| crystal | space group | case | theory | remark | result | experiment |
|---|---|---|---|---|---|---|
| Ca2MgO3 | Immm | (001) surface, 4.9 Å film | HSEsol | doubtful: it includes the strain energy of another functional's geometry | E_surf 1.75 J/m2 | - |
| RhCu5 | Cmmm, no. 65 | neutral rhodium monovacancy (V(Rh)), 36-atom host supercell, Cu-rich regime | GGA-PBEsol | - | energy of formation 1.29 eV | - |
| MgCd3AsSe2I | P1, no. 1 | - | PET-OMat-S (machine-learned potential) | - | V/N 31.6 Å^3/atom | - |
| Ta5B2P | Fmmm, no. 69 | neutral tantalum monovacancy (V(Ta)) (9-fold site), 32 atoms per supercell | r²SCAN | - | mean radial displacement of the defect's first coordination shell (positive outward) -0.032 Å; largest displacement magnitude among host-lattice atoms 0.110 Å | - |
| Pd14ZnAl | P4/mmm | Ni substituting for Pd (site 1 of 5), 1 in 28 | SevenNet-l3i5 (machine-learned potential) | - | substitution energy E_sub 0.48 eV | - |
| CrNi14Ga | P4/mmm, no. 123 | neutral gallium-on-nickel antisite (Ga(Ni)) (site 2 of 5), 32 atoms per supercell | r2SCAN+rVV10 | - | DOS within ~0.4 eV of EF 1.028 states/eV per atom; near-EF spin polarization -38.66 %; net spin magnetisation per cell 19.26 μB; largest local spin magnetic moment μ_spin 2.556 μB | - |
| Al2SiSe | I-42d | (110) surface, 8.0 Å film | HSE | - | electron affinity (EA) 4.08 eV | - |
| PtBiSb | P213 | (001) surface, 9.9 Å film | r²SCAN | - | work function Φ 4.54 eV | - |
| Sn9Ge3Si8 | C2, no. 5 | - | r²SCAN | - | formation energy from the elements 0.13 eV atom⁻¹ | - |
| Ta2CN | P-6m2, no. 187 | - | r²SCAN | - | V/N 11.1 Å^3/atom | - |
| Mg2InN | - | slab model of the (11-20) surface, around 8 Å in thickness, indices relative to the ordered structure's axes, outermost In exchanged for Al | GGA-PBEsol | - | work function Φ 3.93 eV | - |
| strontium chromate | I41/a, no. 88 | - | r2SCAN+rVV10 | - | electron effective mass 2.12 m_e | - |
| MoPt2Cu | P4/mmm, no. 123 | (110) facet, d_slab = 5.8 Å | r²SCAN | - | E_surf 2.47 J/m2 | - |
| barium molybdate | P21/m, no. 11 | - | PET-MAD-S 1.6 (machine-learned potential) | - | bulk modulus 40 GPa | BaMoO4 (scheelite, I41/a): bulk modulus = 56 GPa (high-pressure synchrotron powder X-ray diffraction) |
| TiPt7 | C2/m | Mo substituting for Ti, 1 in 4 | LDA | - | DOS within ~0.4 eV of EF 0.934 states/eV per atom | - |
| Sr3Sn2O7 | Cmcm | In substituting for Sr (5-fold site), 1 in 6 | LDA | doubtful | net spin magnetisation per cell 0.003 μB; largest local spin magnetic moment μ_spin 0.001 μB | - |
| In3Al2Sb5 | Imm2, no. 44 | - | r2SCAN+D3(BJ)-ATM | - | calculated direct band gap 0.838 eV | - |
| Hf4TiCN4 | I4/m, no. 87 | neutral carbon self-interstitial (C(i)), 30-atom simulation cell, with respect to the elemental phases | HSE | doubtful: it includes the strain energy of another functional's geometry | energy of formation 3.93 eV | - |
| Nb5Ru | P4/mmm | neutral Nb vacancy (site 1 of 3), 24-atom cell | GGA-PBEsol | - | DOS within ~0.4 eV of EF 0.842 states/eV per atom | - |
| AuAg8 | I4/mmm, no. 139 | (110) facet, d_slab = 6.1 Å | PET-OMat-S (machine-learned potential) | - | E_surf 0.82 J/m2 | - |
| Hf3Zr2Se6Te4 | P3m1, no. 156 | - | HSEsol | - | DOS within ~0.4 eV of EF 0.161 states/eV per atom | - |
| Sn5S6Se4 | P-3m1, no. 164 | neutral selenium monovacancy (V(Se)) (site 2 of 2), 45-atom simulation cell, with respect to the elemental phases | SevenNet-0+D3(BJ) (machine-learned potential) | - | energy of formation 1.04 eV | - |
| ScTeI | Pmmn, no. 59 | ultrathin sheet, 3-layer | HSE06+D3 | - | ionization energy 5.64 eV | - |
| Ba2Al | C2/m, no. 12 | (010) facet, d_slab = 4.5 Å | vdW-DF2 | doubtful: it includes the strain energy of another functional's geometry | E_surf 0.37 J/m2 | - |
| V4SnC2Se | P-6m2, no. 187 | - | rev-vdW-DF2 | - | DOS within ~0.2 eV of EF 0.706 states/eV per atom | - |
| YHBrI | P-3m1, no. 164 | - | HSE06+D3 | - | a 3.899 Å; lattice parameter c 15.06 Å; density 4.970 g cm⁻³; ⟨dNN⟩ 2.624 Å; mean spacing of neighbouring layers 7.532 Å | - |
| Sc3Ni2Ga | P4/mmm, no. 123 | (110) facet, d_slab = 11.2 Å | r²SCAN | - | work function Φ 3.65 eV | - |
| SrPtZn | P-6m2, no. 187 | nickel atom occupying a zinc lattice site (Ni(Zn)), 1/8 substitution | r2SCAN+rVV10 | doubtful | substitution energy E_sub 0.95 eV | - |
| CsCdAs | P4/nmm, no. 129 | - | r²SCAN | - | formation energy from the elements -0.55 eV atom⁻¹ | - |
| Pd7In | I4/mmm, no. 139 | (100) facet, d_slab = 5.9 Å | r²SCAN | - | ⟨dNN⟩ 2.753 Å; slab thickness d between the centres of the outermost atoms 4.094 Å; shortest interatomic distance 2.730 Å | - |
| Ag2FeSnS4 | Fmm2, no. 42 | bismuth atom occupying a tin lattice site (Bi(Sn)), 1/4 substitution | PBEsol+U | doubtful: the moment doesn't fit the electron count, so bands are partly filled on this k-mesh | calculated energy gap between occupied and unoccupied states 0.000 eV | - |
| K2CuVSe4 | Fddd, no. 70 | (100) facet, d_slab = 6.9 Å | r2SCAN+rVV10 | doubtful: the run may have ended in a false, metastable or unconverged electronic or spin state | work function Φ 4.08 eV | - |